With DFT-PBEsol, we obtain for Ga3AlSb2As2 (Pmm2) (+1% biaxial strain in the (100) plane) a mean atomic volume of 26 Å³/atom.

Calculations on hexagonal ordered In0.5Ga0.5N (P63mc) with SevenNet-0 (machine-learned potential) yield a mean atomic volume of 13 Å³/atom.

Calculations on rhombohedral indium monotelluride (R3m) with PBE+D3(BJ) yield a mean atomic volume of 35 Å³/atom. Experimentally, InTe (Fm-3m) has a volume of 29.22 Å³/atom (diffraction).

With DFT-PBEsol, we obtain for cubic Ti2PbSrO6 (Fm-3m) ((001) biaxial strain, ε = +2%) a mean atomic volume of 12 Å³/atom.